LiLaGe2 (Pnma): calculated and measured properties

### Volume
| source | value | notes |
|---|---|---|
| PBEsol | 20.87 Å³/atom | calculated |
| PBE | 21.78 Å³/atom | calculated |
| MACE-MPA-0 (machine-learned potential) | 21.83 Å³/atom | calculated |
| r2SCAN | 21.64 Å³/atom | calculated |
| r²SCAN+rVV10 | 21.36 Å³/atom | calculated |
| lab | 21.35 Å³/atom | 200 K, diffraction |